formula	space group	system	theory	remark	result	observed
Ba2TlPCl2	P-6m2	(11-20) face, slab thickness = 4.4 Å	r2SCAN	-	E_vac − E_CBM 2.28 eV	-
barium strontium lead oxide (BaSr2PbO5)	P-42m	-	MACE-MPA-0 (machine-learned potential)	doubtful: the cell and its end members may not have kept one structure	energy relative to the composition-weighted average of Ba3PbO5 and Sr3PbO5 in their P-43m forms 4.838 meV atom⁻¹	-
2H-CuAlO2	P63/mmc	-	PET-OMAD-S (machine-learned potential)	-	volume 9.9 Å³ per atom	volume 9.99 Å³/atom (diffraction)
Sc4Ag2ZnGa intermetallic	R-3m	(11-20) face, slab thickness = 9.5 Å	LDA	doubtful: it includes the strain energy of another functional's geometry	γ_surf 1.44 J m-2	-
Zr7C2N5	P-1	neutral H interstitial, 28-atom cell	r2SCAN	-	largest host-atom relaxation distance 0.111 Å	-
Sc5GaN6	C2/m	neutral N vacancy (site 2 of 2), 36-atom cell	r2SCAN	-	average outward relaxation of the first-neighbor shell around the defect 0.062 Å; largest host-atom relaxation distance 0.132 Å	-
Fe2Pt5Pd5	C2/m	-	HSE12s	-	DOS near EF (about ±0.4 eV) 0.396 states/eV per atom; degree of spin polarisation around EF -40.64 %; largest on-site spin moment 3.965 μB	-
zirconium titanium platinum silicide (ZrTi3Pt4Si4)	Pm	neutral Va_Ti center (site 1 of 3), 24-atom supercell	PBEsol	-	DOS near EF (about ±0.4 eV) 0.536 states/eV per atom	-
Ta2Pd9Ga intermetallic	P4/mmm	-	LAK	-	DOS near EF (about ±0.4 eV) 0.646 states/eV per atom	-
manganese palladium sulfide (MnPdS2)	R-3m	-	HSE06	-	net magnetization 0.75 Bohr magnetons per atom	-
palladium tin selenide (PdSnSe3)	C2/m	Ga_Pd center, 1 out of 6	r2SCAN	-	total magnetic moment per cell 0.990 μB; largest on-site spin moment 0.199 μB	-
RhPt2Sn4 intermetallic	R-3m	-	r²SCAN+SOC	-	DOS near EF (about ±0.2 eV) 0.336 states/eV per atom	-
Ag2GeS2Se	Cmc21	(100) surface, 5.9 Å film	PBEsol	-	γ_surf 0.21 J m-2	-
PtPdAl	Pnma	Hg substituting for Al, 1 in 8	r2SCAN	-	a 5.446 Å; b-axis lattice constant 4.096 Å; cell length c 7.953 Å; ⟨dNN⟩ (dopant site, 10-fold coordination) 2.778 Å; ΔV_atom/V_atom 2.297 %	-
Rh2Ni	Pmmn	-	r2SCAN	-	DOS near EF (about ±0.2 eV) 1.128 states/eV per atom; degree of spin polarisation around EF -11.42 %; largest on-site spin moment 0.896 μB	-
PtNiCu6	C2/m	-	HISS	-	DOS near EF (about ±0.4 eV) 0.233 states/eV per atom	-
K2LiScCl6	I4/m	(100) surface, 6.9 Å film	r2SCAN	-	E_vac − E_CBM 2.35 eV	-
K4Cu2SbBi	Amm2	Se_Sb center, 1 out of 4	r2SCAN	doubtful	substitution energy -0.49 eV	-
lead cadmium zinc selenide (PbCd2ZnSe4)	Cm	-	PET-MAD-S 1.6 (machine-learned potential)	-	softest optical mode frequency at q = 0 (negative if unstable) 26.42 cm⁻¹	-
Pt2SSe3	-	neutral S_Pt center (next to 1 S and 5 Se) in a sheet, 24-atom supercell	HSE06	-	z_max − z_min of the atomic positions 2.801 Å; average outward relaxation of the first-neighbor shell around the defect 0.051 Å; largest host-atom relaxation distance 0.153 Å	-
Ta4InC2As	P-6m2	neutral Va_In center, 32-atom supercell	PBEsol	-	DOS near EF (about ±0.4 eV) 0.379 states/eV per atom	-
ZrNb2VN4	Imm2	(100) surface, 5.9 Å film	HSE06	-	computed band gap 0.00 eV	-
In2GaAlP2As2	C2	-	HSE06	-	polycrystalline transverse sound velocity 2.955 km/s; elastic-constant Debye temperature TD 338.8 K	-
In2Te3	C2/m	sheet, 1 layer	HISS	-	computed minimum direct band gap 1.708 eV	bulk In2Te3 (F-43m): smallest direct gap 1.14 eV (298 K)